First-principles data

| compound | space group | system | experiment | functional | remark | result |
|---|---|---|---|---|---|---|
| orthorhombic PbSnTe2 | #51 | (001) biaxial strain, ε = +1% | - | WC | doubtful | density of states within about 0.2 eV of the Fermi level 0.097 states/eV per atom |
| rhombohedral Ti2CN | #166 | - | - | DFT (PBE) | - | density of states within about 0.2 eV of the Fermi level 0.318 states/eV per atom; mean Fermi velocity 6.201 10⁵ m/s |
| IrNi3Sn4 | R3m | - | - | DFT-LDA | - | density of states within about 0.2 eV of the Fermi level 0.410 states/eV per atom |
| hexagonal La5Pb3C | #193 | - | - | r2SCAN meta-GGA | doubtful | density of states within about 0.4 eV of the Fermi level 0.693 states/eV per atom |
| CaCoO2 | P4/mmm | +1.6% uniaxial strain along [100] | - | DFT (PBE) | - | volume 12 Å³/atom |
| tetragonal CaTiS3 | #99 | - | - | DFT (PBE) | doubtful: the gap is so narrow that the bands may be inverted | hole mass (harmonic mean over directions) 0.687 m_e |
| Ir2PtNiSi4 | Pm | - | - | DFT (PBE) | - | volume 14 Å³/atom |
| CoPt2Ni3Si6 | P4mm | -1% biaxial strain in the (001) plane | - | LDA (VWN) | - | density of states within about 0.4 eV of the Fermi level 0.284 states/eV per atom |
| tetragonal Ca2Pb3Sn3 | #115 | (001) biaxial strain, ε = +0.75% | - | PET-OMAD-S (machine-learned potential) | - | volume 27 Å³/atom |
| TaNbP2 | Pc | - | - | DFT (PBEsol) | - | volume 16 Å³/atom |
| B2 WMo | - | - | - | EAM (force field) | - | energy relative to the Cmmm structure 14.64 meV/atom |
| monoclinic YInB2N4 | #8 | under an applied pressure of 5 GPa | - | DFT (PBE) | - | lattice constant a 12.46 Å; lattice constant b 2.864 Å; lattice constant c 5.925 Å; density 4.977 g/cm³; mean distance to the nearest neighbour 1.677 Å; shortest distance from N to its first shell of neighbours 1.427 Å |
| GeSSe | - | atomically thin sheet | - | DFT (PBE) | - | work function 5.8 eV |
| tetragonal Ge4SSe3 | #123 | - | - | r2SCAN meta-GGA | - | lattice constant a 3.936 Å; lattice constant c 11.12 Å; density 5.392 g/cm³; mean distance to the nearest neighbour 2.747 Å |
| MoWO5 | Amm2 | - | - | DFT (PBEsol) | - | energy of formation -2.1 eV/atom |
| cubic Li2MgNi | #215 | - | - | DFT (PBE) | - | net moment 0.0 μB/atom |
| orthorhombic InGaPAs | #25 | (001) biaxial strain, ε = -0.75% | - | DFT-LDA | - | computed band gap 0.3 eV |
| Gd2AuAs4 | P-4m2 | - | - | SevenNet-0 (machine-learned potential) | - | energy of formation -0.9 eV/atom |
| orthorhombic MgScGe2 | #38 | - | - | DFT (PBEsol) | - | longest distance from Sc to its first shell of neighbours 2.999 Å |
| orthorhombic Ga3AlN2P2 | #35 | (001)-plane biaxial strain: +3.6%, cell clamped out of plane | - | DFT (PBEsol) | - | energy relative to the unstrained cell 30.70 meV/atom; mean in-plane stress, positive in tension 8.407 GPa |
| Sb | - | atomically thin sheet, ε_biax = +1% in plane | - | DFT-LDA | - | computed band gap 0.0 eV |
| tetragonal MoNi | #123 | (001) biaxial strain, ε = -0.8% | - | r2SCAN meta-GGA | without LO-TO splitting | top optical phonon 250 cm-1 |
| Sr2ZnBi2 | Ibam | - | - | DFT (PBE) | - | density 6.369 g/cm³; mean distance to the nearest neighbour 3.031 Å; lattice constant a 7.083 Å; lattice constant b 13.92 Å; lattice constant c 6.964 Å; mean distance from the Sr site to its 8 nearest neighbours 3.467 Å |
| TiGeSi2N4O2 | P1 | -1% uniaxial strain along [010] | - | DFT (PBEsol) | - | computed smallest direct gap 2.681 eV |
| HfSSe | - | sheet, on the lattice of PtSSe | - | DFT (PBE) | - | electron affinity 5.0 eV |
| Pt2GeSi | Pmma | -2% biaxial strain in the (001) plane | - | DFT (PBEsol) | doubtful | energy relative to the unstrained cell 11.31 meV/atom |
| PtAgRu4 | P4/mmm | - | - | DFT (PBE) | - | volume 18 Å³/atom |
| CdCl2-type NiCl2 | R-3m | +2% biaxial strain in the (0001) plane | - | DFT-LDA | - | lowest optical phonon at the zone centre (negative if imaginary) 183.6 cm⁻¹ |
| orthorhombic HfSn3O8 | #47 | under an applied pressure of 6 GPa | - | RPBE | - | computed smallest direct gap 1.350 eV |
| chalcopyrite AgGaSe2 | #122 | - | density = 5.7 g/cm³ (chalcopyrite, 298 K), a = 5.992, c = 10.886 Å (chalcopyrite) | DFT (PBE) | - | density 5.407 g/cm³; mean distance to the nearest neighbour 2.514 Å; lattice constant a 6.048 Å; lattice constant c 11.27 Å; mean distance from the Se site to its 4 nearest neighbours 2.564 Å |
| monoclinic ScAlO3 | #12 | - | ScAlO3 (Pnma): volume = 9.30 Å³/atom (diffraction) | MACE-MPA-0 (machine-learned potential) | - | volume 12 Å³/atom |
| rhombohedral InAlPSb | #160 | (0001) biaxial strain, ε = -2% | - | r2SCAN+D3(BJ) | - | energy relative to the unstrained cell 9.662 meV/atom; mean in-plane stress, positive in tension -2.890 GPa |